Simulation summary

With PET-OMAD-S+D3(BJ) (machine-learned potential), we obtain for the (110) surface of ScInN2 (P4/mmm) (11.3 Å film) a surface energy γ of 1.61 J/m².

Calculations on the monoclinic zirconium(IV) oxide(010) surface (7.8 Å slab) with WC yield an IP of 3.38 eV.

Calculations on a neutral Zr monovacancy in Hf2ZrSe6 (P-3m1, trigonal) (36 atoms/cell) with PBE+D3(BJ) yield an average outward relaxation of the first-neighbor shell around the defect of -0.078 Å and a largest displacement magnitude among host-lattice atoms of 0.091 Å.

In the lab, Li2Se (Fm-3m) shows a volume of 18.05 Å³/atom (diffraction). Calculations on antifluorite dilithium selenide (Fm-3m, cubic) with RPBE yield a cell volume per atom of 19.2 Å3/atom.

Calculations on a Ga-on-Si substitution in willemite-II trisilicon tetranitride (8.33% Ga doping) with PBE (remark: doubtful) yield a net spin magnetization integrated over the cell of 1 μB.

As measured, FeCl2 (R-3m) has a formation enthalpy of -341.8 kJ/mol (lawrencite, 298 K). With rev-vdW-DF2, we obtain for iron dichloride (FeCl2) (R-3m, rhombohedral) a formation energy of -0.84 eV per atom.

Calculations on the InAlPAs(11-20) surface (R3m, rhombohedral) (4.0 Å slab) with HSE06 yield an IP of 5.99 eV.

Experimentally, GaTe (C2/m) has an ionisation energy of 4.95 eV. Calculations on a sheet of hexagonal gallium monotelluride (N = 2 layers) with PBE+D3 yield an IP of 4.82 eV.

With LDA, we obtain for the L12-ordered Fe3Pt(111) surface (8.5 Å slab) a theoretical bandgap energy of 0.00 eV.

With revPBE, we obtain for a neutral W-on-Se antisite defect (next to 1 Mo and 2 W) in a sheet of WMo2S2Se4 (27 atoms/cell) (remark: doubtful) a work function Φ of 4.02 eV.

With rev-vdW-DF2, we obtain for a sheet of SnPt2S2Se4 (C2) (1 layer) (remark: doubtful) an average electron effective mass of 0.77 m_0.

With PBEsol, we obtain for the WMoSi4(010) surface (Cmmm, orthorhombic) (3.9 Å slab) a mean nearest-neighbour (NN) spacing of 2.497 Å, a separation of the film's two opposite outermost atomic planes of 2.458 Å and a minimum distance between any two atoms of 2.458 Å.

Calculations on a neutral Ge monovacancy (site 4 of 5) in Ge5Si3 (P1, triclinic) (32 atoms/cell) with PW91 yield a theoretical electronic gap between occupied and empty levels of 0.000 eV.

Experiment gives HgSe (F-43m) a volume of 28.07 Å³/atom (diffraction). With PET-MAD-S 1.6 (machine-learned potential), we obtain for wurtzite mercury(II) selenide a cell volume per atom of 29.8 Å3/atom.

With HSE06, we obtain for a Nb-on-Zr substitution in ZrTiS4 (P-3m1, trigonal) (1-in-4 replacement) (remark: doubtful) a net spin magnetization integrated over the cell of 0.500 μB and a largest local magnetic moment (spin contribution) of 0.169 μB.

Calculations on a Mn-on-Mo substitution in WMo2TaN4 (P-6m2, hexagonal) (1-in-8 replacement) with PBEsol (remark: doubtful) yield an energy of substitution of 0.62 eV.